compound & symmetry & functional & result & experimental value \\
\hline
rhombohedral BiYO$_{3}$ & R3c, No. 161 & HSE06 & calculated minimum direct energy gap 4.52 eV & BiYO3 (defective fluorite-type cubic, Fm-3m): smallest direct gap = 3.6 eV (film, spectroscopic ellipsometry and optical transmission) \\
monoclinic Mo$_{2}$InLiO$_{8}$ & C2/c, No. 15 & r2SCAN & calculated minimum direct energy gap 3.28 eV & - \\
tetragonal In$_{2}$SiSe & I$\bar{4}$2d, No. 122 & r2SCANh & calculated minimum direct energy gap 1.20 eV; calculated E$_{g}$^SOC 1.14 eV; ρ$_{calc}$ 4.87 g/cm³; decomposition energy (negative if stable) 68 meV per atom & - \\
monoclinic SbAsTe$_{3}$ & P2$_{1}$/m, No. 11 & HSE06 & calculated minimum direct energy gap 0.55 eV & - \\
stannite ZnCu$_{2}$SiS$_{4}$ & I$\bar{4}$2m, No. 121 & HSE06 & calculated minimum direct energy gap 2.55 eV & ZnCu2SiS4 (wurtz-stannite, Pmn21): smallest direct gap = 3.39 eV (single crystal, E perpendicular to c, extrapolated to 0 K, piezoreflectance) \\
PbSb2O6-type SrSb2O6 & P-31m & r2SCANh & calculated minimum direct energy gap 4.99 eV; calculated E$_{g}$^SOC 4.73 eV; ρ$_{calc}$ 5.46 g/cm³; decomposition energy (negative if stable) -103 meV per atom & band gap = 5.0 eV (powder, optical) \\
chalcopyrite GaAgSe$_{2}$ & I$\bar{4}$2d, No. 122 & HSE06 & calculated minimum direct energy gap 1.39 eV; ρ$_{calc}$ 5.54 g/cm³; decomposition energy (negative if stable) -64 meV per atom & band gap = 1.8 eV (powder, optical band gap), density = 5.84 g/cm³ (chalcopyrite, X-ray) \\
monoclinic Sr$_{2}$P$_{2}$Se$_{6}$ & P2$_{1}$/c, No. 14 & HSE06 & calculated minimum direct energy gap 3.18 eV & - \\